First-principles data

DFT-LDA predicts that Mg2MnCl6 (space group #12) (alternating spin-up and spin-down (010) planes) has a maximum spin magnetic moment on a single atom of 4.574 μ_B.

r²SCAN gives ScCr2AlO6 (space group #146) (uniaxial strain ∥ [0001]: +1.6%, transverse dimensions constant) a maximum spin magnetic moment on a single atom of 2.606 μ_B, an orbital contribution to the magnetic moment of the most magnetic element of -0.022 μ_B, a strain energy of 2.703 meV atom⁻¹ and a uniaxial stress σ (positive in tension) of 5.453 GPa.

PBEsol+U predicts that ZrCrSb (space group #62) (under uniaxial strain of +0.8% in the [010] direction) has a maximum spin magnetic moment on a single atom of 3.851 μ_B.

GGA-PBEsol predicts that Tl2FeSnTe4 (space group I-42m) has a maximum spin magnetic moment on a single atom of 3.094 μ_B.

GGA-PBEsol gives LiFeSn2O6 (space group #146) (ferromagnetic alignment) a maximum spin magnetic moment on a single atom of 3.950 μ_B.

HSE gives K4RuO4 (space group #12) a maximum spin magnetic moment on a single atom of 1.359 μ_B.

GGA-PBEsol gives SrV10O15 (space group Cmce) (+3% uniaxial strain along [010]) a maximum spin magnetic moment on a single atom of 1.175 μ_B, a strain energy of 6.035 meV atom⁻¹ and a uniaxial stress σ (positive in tension) of 5.769 GPa.

LAK gives BaVO3 (space group #221) (under uniaxial strain of -1.5% in the [111] direction) (remark: doubtful) a maximum spin magnetic moment on a single atom of 1.061 μ_B.

mBEEF gives trirutile Ta2VO6 ((100) in-plane biaxial strain of -1%) (remark: not the ground state) a maximum spin magnetic moment on a single atom of 2.509 μ_B, a strain energy of 2.550 meV atom⁻¹ and a mean in-plane stress (negative in compression) of -2.987 GPa.

HISS gives CdMn3Se2Te2 (space group R3m) (at 1 GPa) (remark: not the ground state) a maximum spin magnetic moment on a single atom of 4.638 μ_B.

HSE predicts that FeS6F2 (space group #2) (alternating spin-up and spin-down (001) planes) has a maximum spin magnetic moment on a single atom of 3.669 μ_B.

r²SCAN gives Pb2CdV6O18 (space group R3m) a maximum spin magnetic moment on a single atom of 0.000 μ_B.

GGA-PBEsol predicts that MgV2O5 (space group #63) (under 9 GPa pressure) (remark: doubtful: the result may have an error that comes from the set-up or the analysis) has a maximum spin magnetic moment on a single atom of 0.663 μ_B.

r2SCAN-L gives RuGaF6 (space group #148) a maximum spin magnetic moment on a single atom of 0.864 μ_B.

HISS predicts that BaSrZrMnO6 (space group #216) (ferromagnetic alignment) has a maximum spin magnetic moment on a single atom of 2.627 μ_B.

HSE gives ZnCoSe2 (space group #115) a maximum spin magnetic moment on a single atom of 2.523 μ_B.

optB86b-vdW predicts that CuGeF4 (space group #15) (under 3 GPa pressure) has a maximum spin magnetic moment on a single atom of 0.683 μ_B.

SCAN predicts that RbMnSb (space group P4/nmm) has a maximum spin magnetic moment on a single atom of 4.217 μ_B. As measured, it has an ordered moment of 4.22 μB (powder, for Mn, 9.9 K, neutron diffraction).

HSE gives Y6IrS12 (space group #148) a maximum spin magnetic moment on a single atom of 1.041 μ_B.

HSE gives Ba2FePtO6 (space group Fm-3m) a maximum spin magnetic moment on a single atom of 4.122 μ_B.

vdW-DF2 predicts that PbMn2Cl6 (space group #162) has a maximum spin magnetic moment on a single atom of 4.393 μ_B, a MCA energy (positive for easy-axis anisotropy) of -0.043 meV atom⁻¹, a magnetocrystalline anisotropy constant K (K > 0 for an easy axis) of -0.277 MJ/m³ and an orbital contribution to the magnetic moment of the most magnetic element of 0.006 μ_B.

HSE predicts that MnAsS4 (space group C2/m) (spins parallel) has a maximum spin magnetic moment on a single atom of 3.174 μ_B.

HSE gives Gd2MoO2 (space group #139) (under uniaxial strain of -1% in the [001] direction) a maximum spin magnetic moment on a single atom of 6.864 μ_B.

r²SCAN predicts that Sr2NiWO6 (space group I4/m) (-1% uniaxial strain along [001]) has a maximum spin magnetic moment on a single atom of 1.686 μ_B. Measurements on Sr2NiWO6 (I4/m) find an ordered moment of 1.9 μB (for Ni, give or take 0.2, at 1.5 K, by neutron diffraction, on a powder).

r2SCAN+SOC gives NdSF (space group P4/nmm) a maximum spin magnetic moment on a single atom of 2.691 μ_B and a maximum absolute local orbital moment of 0.557 μ_B.

DFT-LDA predicts that C12H11Cl3CoN6 (space group #2) has a maximum spin magnetic moment on a single atom of 2.300 μ_B.

PBEsol+SOC gives SrMnWO6 (space group P312) a maximum spin magnetic moment on a single atom of 2.700 μ_B and a maximum absolute local orbital moment of 0.023 μ_B.

r²SCAN gives titanium nickel stannide (TiNiSn) (space group #216) (fixed ZrNiSn cell) a maximum spin magnetic moment on a single atom of 0.000 μ_B, an isotropic Poisson ratio (VRH) of 0.217, a longitudinal sound speed in the polycrystalline material of 4.950 km s⁻¹, a polycrystalline shear wave velocity of 2.977 km s⁻¹ and a Debye temperature from elastic constants of 367.0 K. In the lab, unstrained TiNiSn (F-43m) shows a Debye temperature of 417 K (calorimetric, low-temperature specific heat). In the lab, unstrained TiNiSn (half-Heusler, F-43m) shows a Poisson's ratio of 0.271 (polycrystal, hot-pressed).

r²SCAN predicts that ZnNiO2 (space group #47) has a maximum spin magnetic moment on a single atom of 1.602 μ_B.

r²SCAN gives CsAgRuCl6 (space group #149) a maximum spin magnetic moment on a single atom of 1.333 μ_B.

r²SCAN predicts that ErTl3 (space group #221) has a maximum spin magnetic moment on a single atom of 2.576 μ_B.

HSE predicts that CuMoO4 (space group Cmcm) (+0.8% uniaxial strain along [100]) has a maximum spin magnetic moment on a single atom of 0.770 μ_B, a strain energy of 0.462 meV atom⁻¹ and a uniaxial stress σ (positive in tension) of 1.490 GPa.